Simulation summary

Calculations on rutile tin dioxide (at 8 GPa) with rigid-ion Morse (force field) yield an atomic volume of 11.6 A^3/atom. As measured, SnO2 (P42/mnm) at ambient pressure has a volume of 11.92 Å³/atom (diffraction).

Calculations on TaWMoP3 (tantalum tungsten molybdenum phosphide) (space group P3m1) with DFT-PBE yield an atomic volume of 15.0 A^3/atom.

With MACE-MPA-0 (machine-learned potential), we obtain for cesium silver indium chloride double perovskite an atomic volume of 30.6 A^3/atom. As measured, Cs2AgInCl6 (Fm-3m) has a volume of 28.68 Å³/atom (213 K, diffraction).

With DFT-r2SCAN, we obtain for B2 N1 P1 (space group P-4m2) (-0.5% biaxial strain in the (001) plane) an atomic volume of 8.5 A^3/atom.

Calculations on K2S (space group Fm-3m) with DFT-PBEsol yield an atomic volume of 32.6 A^3/atom. As measured, K2S (Fm-3m) has a volume of 33.65 Å³/atom (diffraction).

With PBEsol+D3(BJ), we obtain for rutile-type silica (+2% uniaxial strain along [110]) an atomic volume of 7.9 A^3/atom. In the lab, unstrained SiO2 (P42/mnm) shows a volume of 7.77 Å³/atom (300 K, diffraction).

Calculations on CaGaN (calcium gallium nitride) (space group P4/nmm) with SevenNet-l3i5 (machine-learned potential) yield an atomic volume of 16.3 A^3/atom. Experimentally, it has a volume of 16.05 Å³/atom (diffraction).

Calculations on zinc blende boron phosphide (space group F-43m) (-4.5% biaxial strain in the (111) plane) with PBE+D3(BJ) yield an atomic volume of 10.8 A^3/atom. In experiments on unstrained BP (F-43m), the volume is 11.68 Å³/atom (diffraction).

Calculations on half-Heusler hafnium nickel tin (space group F-43m) with PET-OMat-S (machine-learned potential) yield an atomic volume of 18.9 A^3/atom. Experiment gives it a volume of 18.76 Å³/atom (diffraction).

Calculations on beta-yttrium disilicate (space group C2/m) with DFT-PBEsol yield an atomic volume of 13.0 A^3/atom. When Y2Si2O7 (C2/m) is measured, the volume is 12.91 Å³/atom (100 K, diffraction).

Calculations on calcium chloride (space group Fm-3m) with optB88-vdW yield an atomic volume of 25.0 A^3/atom. As measured, CaCl2 (Pnnm) has a volume of 28.09 Å³/atom (diffraction).

Calculations on MgCdSe2 (magnesium cadmium selenide) (space group P-4m2) with LAK yield an atomic volume of 28.4 A^3/atom.